First-principles data

r2SCAN meta-GGA run on tetragonal Li2PdF6 (P42/mnm) finished: mean atomic volume = 10.7 Å³ per atom [measured: Li2PdF6 (P21/c): volume = 10.73 Å³/atom (diffraction)]